* aluminium arsenide: r2SCAN-L a 5.680 Å; vs expt.: a = 5.66 Å (zincblende, 291 K)
* Cu3Au-type Pd$_3$Pb: MS2 a 4.036 Å; vs expt.: a = 4.01 Å (L1_2 (AuCu3 type))
* KCu$_4$AsS$_4$ [P2$_1$]: DFT-PBEsol a 6.420 Å, lattice parameter b 6.310 Å, c-axis lattice parameter 9.430 Å, crystallographic angle β 102.21 degrees
* h-lutetium manganite [P6$_3$cm]: r2SCAN+D4 a 5.992 Å, c-axis lattice parameter 11.374 Å; vs expt.: a = 6.046, c = 11.407 Å (diffraction)